Computed values

* FrPtF6 (space group #166), biaxially strained by +2% in the (0001) plane, cell otherwise fixed: PET-MAD-S 1.6 (machine-learned potential) (remark: doubtful: it relaxed to a cell whose proportions differ from the given one's by over 8%; without LO-TO splitting) highest zone-center phonon 625 cm-1
* orthorhombic PtSi, +2% [001] uniaxial strain: r²SCAN volume 15.2 Å³/atom [measured: unstrained PtSi (Pnma): volume 14.79 Å³/atom (diffraction)]
* CrLi8 (space group #139): AM05 magnetic moment 0.56 μB/atom
* MoNi3 (space group #47): HSE (remark: doubtful: it includes the strain energy of another functional's geometry) formation energy 0.17 eV/atom
* Cd4ZnS5 (space group I-4m2): CAM-B3LYP theoretical band gap 4.82 eV
* CaCo3ZnAl (space group #10): PET-OMat-S (machine-learned potential) volume 15.3 Å³/atom
* Cd5HgS4Se2 (space group C2): BEEF-vdW hole mass (harmonic mean over directions) 0.836 m_e, energy of mixing from Hg3S2Se and Cd3S2Se in the C2 structure 6.426 meV/atom
* Bi2ScAlO6 (space group R3): Hartree-Fock (remark: doubtful) transverse speed of sound in a polycrystal 2.485 km/s, elastic Debye temperature 348.8 K
* ZrVB4 (space group #191), m/n superlattice, m = 1, n = 1: rMS-RPBEl density of states within about 0.4 eV of the Fermi level 0.323 states/eV per atom
* RuGe (space group #62), in the unit cell of NiGe: WC density of states within about 0.4 eV of the Fermi level 0.812 states/eV per atom
* InTaO4 (space group #30): HSE06+BSE binding energy of the lowest direct exciton 0.589 eV, energy of the lowest bright exciton 4.686 eV, refractive index at 589 nm with excitons 2.171
* fluorite-type NiSi2, +1% [110] uniaxial strain: r²SCAN lowest optical phonon at the zone centre (negative if imaginary) 312.7 cm⁻¹, electron-phonon coupling constant λ 0.277, electrons' mean free path at 300 K 13.89 nm
* TiNbWAl (space group #99): revTPSS volume 16.3 Å³/atom
* CoNi5 (space group #187): HSE magnetic moment 1.04 μB/atom
* LaMnNbO6 (space group #149): r²SCAN (remark: without LO-TO splitting) highest zone-center phonon 736 cm-1
* HgSbS3 (space group #36), in the unit cell of InSbS3: rVV10 mean distance to the nearest neighbour 2.531 Å, mean distance from the Hg site to its 5 nearest neighbours 2.944 Å
* PbCu2O2 (space group #141): r2SCAN+rVV10 volume 14.7 Å³/atom [measured: PbCu2O2 (C2/c): volume 15.08 Å³/atom (diffraction)]
* ordered KCd0.5Zn0.5F3 (space group #225): PET-MAD-S 1.6 (machine-learned potential) bulk modulus 74 GPa
* Sr2LaTaSe6 (space group #148): GGA-PBEsol (remark: doubtful) electron effective mass 0.38 m_e
* AsTe2 (space group C2/m), +3% shear strain between [001] and [010]: PET-OMat-S (machine-learned potential) (remark: without LO-TO splitting) highest zone-center phonon 207 cm-1
* NaGaSSe (space group I212121): GGA-PBEsol volume 24.2 Å³/atom
* Ga2Al5P4As3 (space group #160): r²SCAN electron effective mass 0.35 m_e
* rocksalt SrO (space group #225), under biaxial strain of +1.6% in the (001) plane: HSE06+BSE refractive index at 589 nm with excitons 2.080 [measured: unstrained SrO (rock-salt, Fm-3m): refractive index 1.88 (at 535 nm)]
* TaNbIr4Al6 (space group I4/mmm): r2SCAN+rVV10 formation energy -0.79 eV/atom